Computed values

crystal, space group, system, observed, method, remark, result
NeCs2SiF6, Fm-3m, -, -, r2SCAN0, -, volume per atom 17.7 Å3/atom
rock-salt NiO, -, -, -, PBE+U, -, net magnetization 0.00 μ_B/atom
Y2TiVO6, P21/c, -, -, GGA-PBE, -, E_f -3.09 eV per atom
orthorhombic CsNb2O4, Pmm2, -, -, GGA-PBEsol, -, crystal density 5.75 g/cc; DOS at the Fermi level 0.53 per eV per atom
triclinic Cl6LiTi2, P-1, -, -, r2SCAN+U+rVV10, -, formation energy ΔE_cp relative to the most competing phases 37 meV/atom
orthorhombic ClI2O3Sm3, Cmme, -, -, GGA-PBE, 4f levels left out, computed bandgap energy 4.26 eV
cubic Ca6Ni8Zn15, Fm-3m, -, -, r²SCAN, -, net magnetization 0.04 μ_B/atom
orthorhombic Na2O2Sr, Fdd2, -, -, r2SCANh, -, computed direct band gap 3.52 eV; crystal density 3.25 g/cc; formation energy ΔE_cp relative to the most competing phases 131 meV/atom
V2RuBeP2, P-4m2, -, -, r2SCAN+rVV10, -, computed bandgap energy 0.00 eV
Li2EuYbH6, P4/mmm, -, -, r²SCAN, -, E_f -0.58 eV per atom
tetragonal CrS, I4/m, -, -, HSE06+D3, -, net magnetization 0.00 μ_B/atom
tetragonal BF4Rb, I41/amd, -, -, r²SCAN, -, high-frequency dielectric constant ε_∞ (r2SCAN) 1.86
trigonal INiO6Rb, P312, -, -, GGA-PBE, -, E_f -0.73 eV per atom
orthorhombic Ca2LuO6Ru, Pna21, -, -, r²SCAN, -, E_f -2.72 eV per atom
monoclinic CoNaNi2O6, C2/m, -, -, HSE, -, computed direct band gap 2.65 eV
hexagonal MoNiP, P-62m, -, -, r²SCAN, -, G-modulus 100.8 GPa; Young modulus 267 GPa
monoclinic F8IrRu, C2, -, -, r2SCAN+rVV10, -, largest local moment 1.07 Bohr magnetons; magnetic polarization J 0.28 T; magnetic energy difference ΔE = E_other − E_FM (lowest-energy other order) 0.6 meV per magnetic atom
SiBPO6, Fdd2, -, -, GGA-PBE, -, net magnetization 0.00 μ_B/atom
monoclinic O7Se2Tl4, Cm, -, -, r2SCAN+rVV10, -, volume per atom 19.5 Å3/atom
monoclinic C6F9PSb2, Pm, -, -, r2SCAN+rVV10, -, net magnetization 0.00 μ_B/atom
VTcCl5F, P1, -, -, r2SCAN+U, -, E_f -1.47 eV per atom
trigonal Fe4Mn5Si3, P-3m1, -, -, r²SCAN, -, net magnetization 0.58 μ_B/atom
rhombohedral Co2Fe2Si, R-3m, -, -, r²SCAN, -, volume per atom 11.0 Å3/atom
tetragonal GeHgRb2Te4, I-42m, -, -, r2SCAN+rVV10, -, crystal density 5.69 g/cc; formation energy ΔE_cp relative to the most competing phases -21 meV/atom; cohesive energy 2.70 eV per atom
rhombohedral Mg2P2Se6, R-3, -, -, r2SCAN+rVV10, -, crystal density 4.06 g/cc; formation energy ΔE_cp relative to the most competing phases -94 meV/atom; cohesive energy 3.42 eV per atom
tetragonal Cl6MnPdRb2, P4/mmm, transition: Néel, -, "PBE force theorem, Monte Carlo", -, Néel temperature from the magnetic force theorem 429 K
tetragonal AgF6FeNi, P4/nmm, -, -, r2SCAN+U, -, largest local moment 4.03 Bohr magnetons; magnetic polarization J 0.00 T; magnetic energy difference ΔE = E_other − E_FM (lowest-energy other order) -114 meV per magnetic atom
alpha-HgS, -, -, volume 23.55 Å³/atom (diffraction), HSE06+D3, -, volume per atom 23.0 Å3/atom
LiFePO4, Cmcm, -, -, PBEsol+U+V (U and V by linear response), -, PBEsol+U+V max. site moment 3.44 Bohr magnetons
trigonal CdH2O2, P-3m1, -, "formation enthalpy -561 kJ/mol, or -1.16 eV/atom (hexagonal, 298 K)", r2SCAN+D4, -, E_f -1.18 eV per atom
Sr3LaP3, Pm-3m, -, -, r²SCAN, -, net magnetization 0.04 μ_B/atom
hexagonal DyPt2Sn, P63/mmc, -, -, GGA-PBE, -, E_f -1.00 eV per atom